DFT results

Formula & Symmetry & System & Method & Remark & Calculated minimum direct band gap [eV] & experimental value \\
\hline
LaPb2NbO6 & Amm2 & - & GGA-PBEsol & - & 2.849 & - \\
AlGaO3 & R3c & biaxial ε∥ = +0.5%, (0001) plane & DFT-LDA & - & 4.207 & AlGaO3 (alloy, R-3c): band gap = 6.45 eV (film, XPS energy-loss onset) \\
ZnHgS2 & Cm & +1.6% equibiaxial strain in (001), other strain components zero & HSE06@PBE & - & 1.382 & - \\
HfSi2N4 & Pm & -3% [010] uniaxial strain, lateral dimensions fixed & GFN1-xTB (tight binding) & - & 1.665 & - \\
Ruddlesden-Popper Sr2SnO4 & I4/mmm & -0.75% biaxial strain in the (001) plane & HSE06@PBE & - & 4.601 & unstrained Sr2SnO4 (Cmce): optical gap = 4.6 eV (roughly, at an unstated temperature, by optical absorption) \\
Cs2PbSnBr6 & Fm-3m & +1.6% uniaxial strain along [001], other dimensions held & HSE06@PBE & - & 1.504 & - \\
SnPbLa2O6 & R-3 & - & HSE06@PBE & - & 4.236 & - \\
SnMg2SiN4 & C2 & biaxial ε∥ = +3.6%, (001) plane & PBE0@PBE & - & 3.736 & - \\
monoclinic ZrO2 & P2_1/c & [010], [001] shear strain component = +3.6% & HSE06@PBE & - & 5.621 & unstrained ZrO2 (monoclinic, P21/c): smallest direct gap = 5.3 eV (electron energy loss spectroscopy) \\
Ga8P3As5 & P2 & -2.25% uniaxial strain along [100] & MS2 & - & 1.356 & - \\
tetragonal perovskite NbKO3 & - & - & GW (G0W0 from PBE) & - & 3.602 & - \\
GeIn3SbS7 & P3m1 & constrained to the GeBi3SbS7 lattice & HSE03 & - & 1.306 & - \\
PbSnO3 & Amm2 & - & HSE03 & - & 3.174 & PbSnO3 (Fd-3m): band gap = 2.8 eV (powder, UV-vis diffuse reflectance) \\
Mo4S3Se4Te & Cm & - & DFT-LDA & - & 1.083 & - \\
LaKO2 & P63/mmc & - & r2SCAN meta-GGA & - & 1.778 & - \\
AlLiH4 & P-43m & biaxial ε∥ = -0.75%, (110) plane & GGA-PBE & - & 5.304 & - \\
Sn2SrBa3O8 & Amm2 & - & r2SCAN meta-GGA & - & 3.442 & - \\
TiZrO4 & P-4m2 & - & SCAN & - & 2.849 & TiZrO4 (alloy, Pbcn): band gap = 3.65 eV (diffuse reflectance at room temperature) \\
SnZrBa2O6 & P4/mmm & under 8 GPa pressure & DFT-LDA & - & 3.273 & BaZr0.5Sn0.5O3 (alloy, Pm-3m) at ambient pressure: band gap = 4.2 eV (UV-vis diffuse reflectance at room temperature) \\
AlGaInP3 & Imm2 & - & r2SCAN meta-GGA & - & 1.886 & - \\
HfPbLa2O6 & R-3 & biaxial ε∥ = +3%, (0001) plane & GGA-PBE & - & 2.544 & - \\
TiBa2O4 & I4/mmm & constrained to the Ba2HfO4 lattice & HSE06 hybrid DFT & - & 3.283 & - \\
HgZnSe2 & P63mc & on the lattice of HgZnS2 & PBEsol+D3(BJ) & doubtful: the gap is so narrow that the bands may be crossed or inverted & 0.100 & - \\
ZrHfO4 & P4/mmm & under 8 GPa pressure & HSE06@PBE & - & 5.307 & - \\